Calculated properties

Calculations on ZnMnCrTe3 (P3m1) with r2SCAN+rVV10 yield a formation energy of -0.46 eV/atom.

Calculations on monoclinic vanadium dioxide (P21/c) with r2SCAN+U yield a density of 4.65 g/cm³ and an energy above competing phases of 9 meV/atom. When it is measured, the density is 4.65 g/cm³ (monoclinic, X-ray density).

With r2SCAN+U, we obtain for InVO3 (Pnma) a formation energy of -2.17 eV/atom.

With r2SCAN meta-GGA, we obtain for Sr2ZnI6 (P21/c) a formation energy of -1.54 eV/atom.

With HSE06 hybrid DFT, we obtain for nickel carbonate (P6322) a largest atomic moment of 1.75 μB, a magnetisation of 0.50 T and a lead of parallel spins over the best other order of 1 meV per magnetic atom. Measurements on NiCO3 (R-3c) find an ordered moment of 1.9 μB (for Ni, at 4.5 K, by neutron diffraction, on a powder).

Calculations on ScTi3Sb4 (P-3m1) with r2SCAN+rVV10 yield a volume of 22.7 Å³/atom.

Calculations on Ba3Sn2 (P43212) with r2SCAN meta-GGA yield a density of 5.36 g/cm³, an energy above competing phases of -3 meV/atom and a cohesive energy of 3.33 eV/atom.

Calculations on Sc2VN3 (P-3m1) with r2SCAN meta-GGA yield a density of 4.85 g/cm³, an energy above competing phases of 40 meV/atom, a cohesive energy of 6.37 eV/atom and a states at Fermi level of 0.17 per eV per atom.

Calculations on ScTiTa2B8 (Pmmm) with r2SCAN meta-GGA yield a volume of 9.1 Å³/atom.

With r2SCAN+DMFT at 600 K with U = 3.4 eV, paramagnetic, we obtain for K3BaNb4O12 (Im-3m) (u: 3.4, double counting: following, bands: r2scan, kelvin: 600) a paramagnet's gap by DMFT of 0.0 eV, a mass enhancement by DMFT of 1.10, an electronic heat capacity coefficient γ by DMFT, per formula unit of 10.1 mJ/(mol K²), a paramagnet's largest lasting local moment along one axis by DMFT of 0.08 μB and a largest instantaneous local moment along one axis by DMFT of 1.36 μB.

Calculations on ZrSiSe4 (P21/c) with r2SCAN+rVV10 yield a formation energy of -1.03 eV/atom.

Calculations on YCu5O4 (P2/c) with r2SCAN+rVV10 yield a formation energy of -1.32 eV/atom.

Calculations on Ni2Ti3N3 (I4/mmm) with GGA-PBEsol yield a formation energy of -1.36 eV/atom.

Calculations on Co3Ge (Fm-3m) with r2SCAN meta-GGA yield a volume of 11.3 Å³/atom.

Calculations on Co8Ga (I4/mmm) with r2SCAN meta-GGA yield a largest atomic moment of 1.87 μB, a magnetisation of 1.63 T, a size of the spin polarisation at Fermi level of 52 % and a lead of parallel spins over the best other order of 193 meV per magnetic atom.

With r2SCAN meta-GGA, we obtain for rutile germania (ISPIN = 1) a computed least direct gap of 2.51 eV. In the lab, GeO2 (rutile, P42/mnm) shows a band gap of 4.68 eV (10 K, optical absorption).

Calculations on MgTiNi2(331) surface (Fm-3m) (ISPIN = 1) with r2SCAN meta-GGA yield a surface energy of 1.78 J/m2.

With r2SCAN+D4, we obtain for sulfur(11-20) surface (R-3) a surface energy of 0.12 J/m2.

Calculations on HfMnGe (Pnma) with r2SCAN meta-GGA yield a density of 10.27 g/cm³, an energy above competing phases of 9 meV/atom, a cohesive energy of 5.11 eV/atom and a states at Fermi level of 0.26 per eV per atom.

With r2SCAN meta-GGA, we obtain for Au2OsO6 (P-1) (no spin) a density of 7.48 g/cm³ and a cohesive energy of 4.14 eV/atom.

With r2SCAN meta-GGA, we obtain for Ba2MnAlN3 (P-1) a largest atomic moment of 3.59 μB, a magnetisation of 0.00 T and a lead of parallel spins over the best other order of -199 meV per magnetic atom.

Calculations on PtSiO4 (P-1) with r2SCAN meta-GGA yield a net magnetic moment of 0.00 μB/atom.

With r2SCAN meta-GGA, we obtain for SiBi (P63/mmc) a density of 6.19 g/cm³ and a cohesive energy of 3.24 eV/atom.

With r2SCAN+rVV10, we obtain for ArSe2 (P2) a formation energy of 0.02 eV/atom.